Computed values

Within SevenNet-0 (machine-learned potential), LaAlSi in I41md, no. 109 (biaxially strained by -1.2% in the (001) plane) is found to have a cell volume per atom of 23 Å³/atom.
Experiment gives Cs2HgCl4 (Pnma) a volume of 35.38 Å³/atom (diffraction). cesium tetrachloromercurate (Cs2HgCl4) in P21, no. 4 was studied in PBEsol+D3(BJ) (remark: doubtful: it relaxed to a cell whose proportions differ from the given one's by over 8%), where its cell volume per atom equals 31 Å³/atom.
Within PBE+U, Cs2Na4Ni2O5 in P42/mnm, no. 136 is found to have a unit-cell edge length a of 6.635 angstrom and a unit cell dimension c of 10.29 angstrom.
ordered W0.25Mo0.75S2 in P-6m2, no. 187 (biaxially strained by -0.8% in the (0001) plane) was studied in HSE06@PBE, where its calculated electronic band gap equals 1.4 eV.
As measured, unstrained Bi2Se3 (Sb2Te3 type, R-3m) has a = 4.14, c = 28.6 Å. As measured, unstrained Bi2Se3 (hexagonal, R-3m) has a density of 7.5 g/cm³ (298 K). paraguanajuatite (bismuth selenide) (biaxially strained by +1% in the (0001) plane) was studied in PBE+D3(BJ), where its unit-cell edge length a equals 4.187 angstrom, its unit cell dimension c equals 28.11 angstrom, its calculated density equals 7.647 g/cm^3, its mean nearest-neighbor separation equals 2.914 angstrom, its smallest first-neighbour distance of bismuth equals 2.873 angstrom and its longest Bi bond length in the first coordination shell equals 3.077 angstrom.
In experiments on unstrained Al2O3 (corundum, R-3c), the highest zone-centre phonon is 751 cm⁻¹ (ceramic, Raman backscattering). Within rigid-ion Morse (force field), alumina (Al2O3) in R3m, no. 160 (-1.2% uniaxial strain parallel to [0001]) (remark: without LO-TO splitting) is found to have a maximum zone-center phonon frequency (no LO-TO splitting) of 887 cm^-1.
SnSi5C6 in P31m, no. 157 was studied in PBE+D3(BJ), where its CBM effective mass equals 0.38 m0.
Within LDA, Cs2NaInF6 double perovskite is found to have a bulk elastic modulus of 54 GPa.
Si5C3Ge2 in Imm2 was studied in LDA, where its cell volume per atom equals 14 Å³/atom.
In the lab, BiFeO3 (R3c) shows an ordered moment of 3.9 μB (for Fe, give or take 0.2, including the spin that spreads onto neighbouring oxygen, at 5 K, by inelastic neutron scattering, on a single crystal). BiFeO3 in P4mm (+1.6% biaxial strain in the (001) plane) was studied in PBE+U, where its highest spin moment of any atom equals 4.097 μ_B.
RbYF4 in R-3m was studied in PET-MAD-S 1.6+D3(BJ) (machine-learned potential), where its lowest zone-center optical phonon frequency (negative if imaginary) equals 74.16 cm^-1.
Within PBE, Pd2Ni2GeSi3 in Pm (-1.2% biaxial strain in the (010) plane) (remark: doubtful) is found to have an E_strain of 1.039 meV/atom.
Ge5Si in P-3m1, no. 164 (biaxially strained by -1% in the (0001) plane) was studied in PBEsol (remark: without LO-TO splitting), where its maximum zone-center phonon frequency (no LO-TO splitting) equals 395 cm^-1.
Within PET-OMat-S (machine-learned potential), a 2D form of ordered Zr0.5Ti0.5Te2 is found to have a lowest zone-center optical phonon frequency (negative if imaginary) of 61.19 cm^-1.
Al2PCl2Br in P2/m, no. 10 was studied in HSE06, where its calculated smallest valence-to-conduction band gap at the same k-point equals 2.717 eV.
CsRbGe2Cl6 in P4/mmm, no. 123 was studied in PW91 (remark: doubtful: it includes the strain energy of another functional's geometry), where its E_f equals -1.4 eV atom⁻¹.
Within PBE, Cr3Fe3Sn2 in P-6m2, no. 187 (-2% uniaxial strain parallel to [0001]) is found to have a calculated electronic band gap of 0.0 eV.
In3AlSb4 in Pmm2 was studied in PBEsol (remark: doubtful: the gap is so narrow that the bands may be crossed or inverted), where its calculated electronic band gap equals 0.1 eV.
SnGeSi2S8 in Imm2, no. 44 was studied in SevenNet-l3i5 (machine-learned potential) (remark: without LO-TO splitting), where its maximum zone-center phonon frequency (no LO-TO splitting) equals 425 cm^-1.
In the lab, CdZn3Se4 (alloy, F-43m) shows a band gap of 2.46 eV (film, 15 K, photoluminescence). CdZn3Se4 in P3m1 was studied in PBEsol, where its calculated electronic band gap equals 0.6 eV.
ScNbSiGe in Pmc21, no. 26 was studied in PBEsol, where its calculated density equals 5.986 g/cm^3, its mean nearest-neighbor separation equals 2.567 angstrom, its unit-cell edge length a equals 3.766 angstrom, its unit cell dimension b equals 5.179 angstrom, its unit cell dimension c equals 6.786 angstrom and its average nearest-neighbor distance at the 7-coordinate Nb site equals 2.723 angstrom.
ScInGa2O6 in R3 (-1.5% biaxial strain in the (0001) plane) was studied in MACE-MPA-0 (machine-learned potential), where its E_strain equals 5.714 meV/atom and its mean in-plane stress σ_∥ (positive = tensile) equals -5.501 GPa.
ordered Sc0.25In0.75N in Pm-3m, no. 221 was studied in HSE03 (remark: doubtful: the step to a band edge, which was taken from another method's bands, may not hold here), where its calculated electronic band gap equals 0.8 eV.
Within PBE+D3(BJ), orthorhombic silicon disulfide (-0.75% uniaxial strain parallel to [010]) is found to have a calculated smallest valence-to-conduction band gap at the same k-point of 2.982 eV.
CoCuAl5 in Cm (-1% biaxial strain in the (010) plane) was studied in PET-OMat-S (machine-learned potential), where its cell volume per atom equals 14 Å³/atom.
Experimentally, CaSi2 (P-3m1) has a volume of 22.25 Å³/atom (diffraction). tr6-calcium disilicide was studied in PET-MAD-S 1.6 (machine-learned potential), where its cell volume per atom equals 22 Å³/atom.
Experimentally, PtGe (Pnma) has a formation enthalpy of -90.79 kJ/mol, or -0.4705 eV/atom (direct synthesis calorimetry). platinum monogermanide (PtGe) in P213, no. 198 was studied in LAK (remark: doubtful: it includes the strain energy of another functional's geometry), where its E_f equals -0.2 eV atom⁻¹.
LaYCr2O6 in R3 (at 5 GPa) was studied in PBE, where its cell volume per atom equals 11 Å³/atom.
Within LDA, ordered Mg0.5Zn0.5O in P3m1, no. 156 (biaxially strained by -2% in the (0001) plane) is found to have a unit-cell edge length a of 3.163 angstrom, a unit cell dimension c of 15.60 angstrom, a calculated density of 4.487 g/cm^3, a mean nearest-neighbor separation of 1.938 angstrom, a smallest first-neighbour distance of zinc of 1.941 angstrom and a longest Zn bond length in the first coordination shell of 1.952 angstrom.
Ni4In7Sb in R3m, no. 160 (biaxially strained by +1.2% in the (0001) plane) was studied in PBE, where its lattice strain perpendicular to the (0001) planes equals -1.198 %.
ordered Sn0.25Si0.75O2 in Cmmm, no. 65 (biaxially strained by -1% in the (001) plane) was studied in PBE, where its CBM effective mass equals 0.34 m0.
Mn2CoNi in P4/mmm, no. 123 was studied in WC, where its magnetic moment equals 2.2 Bohr magnetons per atom.